How well do first-principles methods describe NbPt3 (P21/m)?

Volume
- measured: 15.35 Å³/atom (diffraction)
- calculated, PBE+D3: 15.45 Å³/atom
- calculated, r²SCAN: 15.65 Å³/atom
- calculated, AM05: 15.28 Å³/atom
- calculated, PBEsol: 15.36 Å³/atom
- calculated, RPBE: 16.19 Å³/atom
- calculated, HSE06: 15.45 Å³/atom
- calculated, PBE: 15.93 Å³/atom
- calculated, PBE0: 15.48 Å³/atom
- calculated, PET-OMAD-S (machine-learned potential): 15.37 Å³/atom
- calculated, LDA: 15.11 Å³/atom
- calculated, r2SCANh: 15.51 Å³/atom
- calculated, PET-OMat-S (machine-learned potential): 15.96 Å³/atom
- calculated, rev-vdW-DF2: 15.71 Å³/atom
- calculated, revTPSS: 15.39 Å³/atom